Calculated properties

| formula | symmetry | theory | longitudinal elastic wave velocity of the polycrystalline aggregate [km/s] | S-wave velocity VS of the polycrystalline aggregate [km/s] | Debye characteristic temperature from elastic data [K] | measured |
|---|---|---|---|---|---|---|
| CuBiBaS₃ | P4/nmm | r2SCAN, from the elastic constants | 3.79 | 1.95 | 217 | - |
| TaO₂Cl | Cmcm | r2SCAN+rVV10, from the elastic constants | 4.37 | 2.57 | 269 | - |
| NiTiP | Pnma | r2SCAN+rVV10, from the elastic constants | 7.54 | 4.18 | 601 | - |
| Al₃GaN₄ | Pmn2₁ | r2SCAN, from the elastic constants | 9.68 | 5.63 | 844 | - |
| HfCaF₆ | Fm3̄m | r2SCAN, from the elastic constants | 5.15 | 2.62 | 281 | - |
| ZrSc₂BaSe₆ | R3̄ | r2SCAN+rVV10, from the elastic constants | 3.94 | 2.22 | 231 | - |
| Bi₂Ca | Cmcm | r2SCAN, from the elastic constants | 2.75 | 1.46 | 152 | Debye temperature 157 K (orthorhombic ZrSi2 type, single crystal, calorimetric, low-temperature specific heat in 500 Oe) |
| CoFeO₄H₂ | P2₁/c | r2SCAN+U, from the elastic constants | 8.25 | 4.82 | 809 | - |